First-principles data

HSE06 predicts that NiAsSe (space group Pmn2$_1$, #31) has a cell volume per atom of 16.9 Å³/atom. Experiment gives NiAsSe (P213) a volume of 16.66 Å³/atom (diffraction).
PET-OMat-S (machine-learned potential) gives Co$_2$TaSi$_2$ (space group Fmmm, #69) a cell volume per atom of 12.8 Å³/atom.